Task: estimate the HSE06 hybrid DFT result for Cs2MgI2Cl2 (I4/mmm, No. 139) (uniaxial strain ∥ [100]: -2.25%).
Answer: calculated band gap 4.48 eV

Task: estimate the HSE06 hybrid DFT result for AgTlGeBr6 (P312).
Answer: average volume per atom 34.5 A^3/atom

Q: What does r²SCAN+SOC give for TaV3Si2C2 (P3m1, No. 156) (in the TaV3Ga2C2 lattice)?
A: The DOS within ~0.2 eV of E_F is 0.697 states/eV per atom.

Task: estimate the r2SCAN meta-GGA result for CaMg2Ga2N4 (Cm, No. 8).
Answer: D_calc 4.199 g/cm^3, average distance from each atom to its closest neighbor 2.034 angstrom, unit-cell parameter a 11.35 angstrom, b-axis lattice constant 3.291 angstrom, length of lattice vector c 8.157 angstrom and conventional unit cell angle β 132.5 degrees

Q: What does MACE-MPA-0+D3(BJ) (machine-learned potential) give for ScZrTaO6 (P42nm) (+2.4% biaxial strain in the (001) plane, other dimensions held) (remark: without LO-TO splitting)?
A: The top zone-centre optical mode is 762 1/cm.

Task: estimate the EV93 result for NaIn2I3 (Immm, No. 71).
Answer: calculated band gap 2.04 eV

Task: estimate the CAM-B3LYP result for stannite Ag2ZnSnS4.
Answer: minimum optical phonon frequency ω_min at the Γ point (imaginary modes negative) 54.67 1/cm

Q: What does r2SCAN meta-GGA give for InAlSb2 (P-4m2, No. 115)?
A: The unit-cell parameter a is 4.501 angstrom, the length of lattice vector c is 6.361 angstrom, the D_calc is 4.965 g/cm^3, the average distance from each atom to its closest neighbor is 2.726 angstrom and the closest interatomic contact involving indium is 2.819 angstrom.

Task: estimate the PET-MAD-S 1.6 (machine-learned potential) result for Mg2SiO4 (Fd-3m) (+3% uniaxial strain along [111]).
Answer: average volume per atom 9.5 A^3/atom
As measured, unstrained Mg2SiO4 (Fd-3m) has a volume of 9.36 Å³/atom (diffraction).

Q: What does MACE-MPA-0 (machine-learned potential) give for BiPO4 (Cmcm, No. 63)?
A: The average volume per atom is 13.8 A^3/atom.
Measurements on BiPO4 (P21/m) find a volume of 13.44 Å³/atom (diffraction).

Q: What does DFT (PBEsol) give for MgCdZn2Te4 (Amm2, No. 38)?
A: The formation energy per atom is -0.49 eV atom⁻¹.

Task: estimate the MACE-MPA-0 (machine-learned potential) result for GaAlP2 (P3m1) (+1% uniaxial strain along [11-20]).
Answer: strain-induced change in total energy 0.737 meV/atom and uniaxial normal stress (compression negative) 1.124 GPa

Q: What does SevenNet-0 (machine-learned potential) give for HfSc3Ta4Ga4 (I4mm, No. 107) (uniaxial strain ∥ [100]: -3%)?
A: The minimum optical phonon frequency ω_min at the Γ point (imaginary modes negative) is 20.79 1/cm.

Task: estimate the N12-SX result for CrAs2 (Pnnm, No. 58) (remark: not the ground state).
Answer: maximum atom-resolved spin moment 1.939 μB

Q: What does SCAN give for L12 TaAl3?
A: The DOS within ~0.2 eV of E_F is 0.483 states/eV per atom and the ⟨v_F⟩ is 5.985 10⁵ m/s.

Q: What does DFT (PBEsol) give for Mg4ScAg (P4/mmm, No. 123) (remark: doubtful)?
A: The phonon-induced electrical resistivity parallel to the basal plane at 300 K is 13.54 μΩ-cm, the ρ_ph(300 K) along c is 24.88 μΩ-cm, the total EPC strength λ is 0.291 and the electronic mean free path at T = 300 K is 8.342 nm.

Q: What does DFT (PBEsol) give for W2Nb2Si3Ge (Pm, No. 6) (remark: without LO-TO splitting)?
A: The top zone-centre optical mode is 430 1/cm.

Task: estimate the r2SCAN meta-GGA result for Pd4AuIn (C2/m, No. 12) (under 6 GPa).
Answer: average volume per atom 15.5 A^3/atom

Task: estimate the DFT-LDA result for Y2In2S (R-3m, No. 166) (-1% (0001) biaxial strain).
Answer: DOS within ~0.2 eV of E_F 0.631 states/eV per atom

Task: estimate the r2SCAN meta-GGA result for CaZr2Ir2 (I4/mmm, No. 139) (+3% (001) biaxial strain, out-of-plane dimension fixed).
Answer: minimum optical phonon frequency ω_min at the Γ point (imaginary modes negative) 91.47 1/cm

Q: What does r2SCAN meta-GGA give for Ti3Ru4Ir (R-3m)?
A: The DOS within ~0.2 eV of E_F is 0.733 states/eV per atom.

Q: What does DFT-LDA give for Al3GaSb2Bi2 (Fmm2, No. 42) (-3% axial strain along [010] at fixed cross-section) (remark: doubtful: the gap is so narrow that the bands may be crossed or inverted)?
A: The calculated minimum direct band gap is 0.065 eV.

Q: What does DFT (PBEsol) give for post-perovskite MgGeO3 (Cmcm) (+1% biaxial strain in the (010) plane)?
A: The average volume per atom is 9.3 A^3/atom.
In the lab, unstrained MgGeO3 (C2/c) shows a volume of 10.88 Å³/atom (293 K, diffraction).

Q: What does r²SCAN+D4 give for Ba2LaAgF8 (I4/mmm) (remark: without LO-TO splitting)?
A: The top zone-centre optical mode is 391 1/cm.